Calculations on a sheet of 2H-TaS2 (P63/mmc) (4 layers) with DFT-LDA yield a work function of 6.19 eV. Experimentally, TaS2 (P63/mmc) has a work function of 5.6 eV.
With GGA-PBEsol, we obtain for ordered Si$_{0.75}$Ge$_{0.25}$O$_2$ (C2) a density of 2.682 g/cm³, a mean distance to the nearest neighbour of 1.632 Å, a lattice constant a of 7.102 Å, a lattice constant b of 7.097 Å, a lattice constant c of 6.998 Å and a β of the conventional cell of 90.27 °.
With TPSS, we obtain for NiPS (P2$_1$3) a density of states within about 0.4 eV of the Fermi level of 0.518 states/eV per atom.
With GGA-PBE, we obtain for a Cl substitutional on O (site 2 of 4) in ordered Ba$_{0.5}$Sr$_{0.5}$RuO$_3$ (Amm2) (1/18 substitution) (remark: doubtful) a net spin moment of the cell of 4.26 μB.
With r²SCAN, we obtain for the (10-10) surface of Mg2CdZn3O6 (P31m) (14.9 Å film) a surface energy of 1.29 J/m2.
Calculations on fluorite-type NiSi$_2$(110) (9.6 Å thick film) with GGA-PBE yield a work function of 4.75 eV. Experiment gives NiSi2 (Fm-3m) a work function of 5.03 eV.
With GGA-PBEsol, we obtain for tetragonal rutile SnO$_2$(001) (8.0 Å thick film) an electron affinity of 5.92 eV. As measured, SnO2 (rutile, P42/mnm) has an electron affinity of 4.5 eV (approximate, from conduction band minimum versus vacuum).
With GGA-PBE, we obtain for PdAu (R$\bar{3}$m) (remark: doubtful) a density of states within about 0.2 eV of the Fermi level of 0.630 states/eV per atom.
Calculations on NiAs-type VP(10$\bar{1}$0) (P6$_3$/mmc) (8.0 Å thick film) with GGA-PBEsol yield a density of states within about 0.2 eV of the Fermi level of 0.906 states/eV per atom.
Calculations on antifluorite K$_2$Se(111) (Fm$\bar{3}$m) (12.9 Å thick film) with DFT-LDA yield an electron affinity of 1.57 eV.
Calculations on the (010) surface of TaMo (Cmmm) (9.3 Å film) with DFT-LDA (remark: doubtful: it includes the strain energy of another functional's geometry) yield a surface energy of 3.04 J/m2.
Calculations on Cu$_5$Ag$_3$ (I4/mmm) with r²SCAN yield a volume of 13.7 Å³/atom.